Simulation summary

GeSiC2 [No. 187] | vdW-DF-cx | atomic volume: 15.0 A^3/atom
ZrMoN2 [P-6m2] | DFT (PBEsol) | atomic volume: 10.7 A^3/atom
NbCrAlC [No. 187], +2.4% biaxial strain in the (11-20) plane | optB88-vdW | atomic volume: 13.5 A^3/atom
MgSnCd2S4 [No. 12], at 12 GPa | r2SCAN meta-GGA | atomic volume: 18.3 A^3/atom
α-LiAlO2 [R-3m], at 6 GPa | PET-OMat-S (machine-learned potential) | atomic volume: 7.9 A^3/atom; vs experiment: LiAlO2 (P41212) at ambient pressure: volume 10.43 Å³/atom (345 K, diffraction)
GaAlAsSb [No. 25], -2.25% uniaxial strain along [100] | PET-OMat-S+D3(BJ) (machine-learned potential) | atomic volume: 25.5 A^3/atom
YNbO4 [I-4m2] | DFT (PBEsol) | atomic volume: 14.5 A^3/atom; vs experiment: YNbO4 (C2/c): volume 12.22 Å³/atom (diffraction)
GaAl2B2N5 [No. 160], R3m order with 25% unlike pairs | r2SCAN meta-GGA | atomic volume: 8.8 A^3/atom
Ag2PbGeSe4 [No. 82] | PET-MAD-S 1.6 (machine-learned potential) | atomic volume: 28.9 A^3/atom
In4GaAlN6 [No. 8], -2.4% uniaxial strain along [100] | GFN1-xTB (tight binding) | atomic volume: 15.4 A^3/atom
MgSnO2 [No. 99] | rev-vdW-DF2 | atomic volume: 17.6 A^3/atom
KNiO2 [No. 122] | PET-OMat-S (machine-learned potential) | atomic volume: 15.3 A^3/atom
YGa2AlN4 [Pm] | DFT (PBE) | atomic volume: 13.0 A^3/atom
ZrN [No. 194], -1.5% biaxial strain in the (0001) plane | DFT-LDA | atomic volume: 11.3 A^3/atom; vs experiment: unstrained ZrN (Fm-3m): volume 11.99 Å³/atom (diffraction)
MoFeP [No. 62], +0.5% uniaxial strain along [001] | PET-OMAD-S (machine-learned potential) | atomic volume: 11.8 A^3/atom
SnGeSi [Cm], +0.8% biaxial strain in the (100) plane | GFN1-xTB (tight binding) | atomic volume: 25.9 A^3/atom